First-principles data

[r2SCAN+SOC] cubic CsSnCl3 (Pm-3m): theoretical bandgap = 0.69 eV; vs expt.: band gap = 2.83 eV (cubic perovskite, powder, 300 K, UV-visible diffuse reflectance)
[PBEsol] gamma′-Fe₂Ni₂N, (001) plane strained biaxially by +1.2%: net magnetic moment μ = 1.25 μ_B/atom
[PBE+D3(BJ)] trigonal TaAsF (P3m1), keeping the TaPF lattice: electronic DOS in a window of about ±0.2 eV centered on the Fermi energy = 0.733 states/eV per atom, average band velocity magnitude at E_F = 3.349 10⁵ m/s
[HSE06@PBE] trigonal ordered ZnS₀.₅Se₀.₅ (P3m1), ε_biax = +3% in the (0001) plane, all other strains zero: theoretical smallest direct gap = 2.203 eV